ZnFe2O4 (Fd-3m): calculated and measured properties

Density. Calculations give 6.1 g/cm³ with GGA-PBEsol. Experiment gives 5200 kg/m³, or 5.2 g/cm³ (spinel), 5.4 g/cm³ (spinel, X-ray density) and 5.21 g/cm³ (franklinite).

Band gap. Calculations give 0.00 eV with GGA-PBEsol. In the lab it is 1.92 eV (spinel), 1.9 eV (spinel) and 1.91 eV (optical gap).

Volume. Calculations give 9.37 Å³/atom with GGA-PBEsol. In the lab it is 10.74 Å³/atom (diffraction).

Formation energy. Calculations give -1.339 eV/atom with GGA-PBEsol. Measurements give -1171.6 kJ/mol, or -1.7347 eV/atom (formation enthalpy, 298 K), -1179.1 kJ/mol, or -1.7458 eV/atom (formation enthalpy, cubic, 298 K), -1179 kJ/mol, or -1.7457 eV/atom (formation enthalpy, 298 K) and -1171.9 kJ/mol, or -1.7352 eV/atom (formation enthalpy, franklinite, 298 K).